Simulation summary

[DFT (PBEsol)] CaZnSi2O6 clinopyroxene: cell volume per atom = 11.1 Å3/atom [observed: volume = 11.18 Å³/atom (diffraction)]
[DFT (PBEsol)] cubic manganese nickel nitride (space group Pm-3m), uniaxially strained by -1.5% along [001] (remark: doubtful): magnetic moment per atom = 1.39 μB per atom
[DFT (PBE)] Ag2PtF6 (space group P-3m1) (remark: doubtful): me* = 0.49 m_e
[DFT (PBEsol)] VAsBr, sheet, +2% biaxial strain in its plane: average nearest-neighbour interatomic distance = 2.505 angstrom, distance between the outermost atomic planes = 3.204 angstrom, d_min(As–first shell) = 2.469 angstrom, largest As–ligand distance in the first coordination shell = 2.469 angstrom
[PET-OMAD-S (machine-learned potential)] orthorhombic ScInN2 (space group Pna21) (remark: without LO-TO splitting): ω_max(Γ) = 605 1/cm
[DFT (PBEsol)] Ba2SrTi3O9 (space group Cm), +2.25% biaxial strain in the (001) plane, other dimensions held: average nearest-neighbour interatomic distance = 2.052 angstrom, d_min(Ba–first shell) = 2.761 angstrom, largest Ba–ligand distance in the first coordination shell = 2.989 angstrom
[DFT (PBE)] tetragonal BST50 (space group P4/mmm), uniaxially strained by +0.5% along [001]: mean ε_trans = -0.125 %
[DFT (PBEsol)] rhombohedral PdCoOS (space group R3m): mass density = 7.019 g/cc, average nearest-neighbour interatomic distance = 2.023 angstrom, cell parameter a = 3.024 angstrom, c = 19.12 angstrom, average nearest-neighbor distance at the 4-coordinate S site = 2.133 angstrom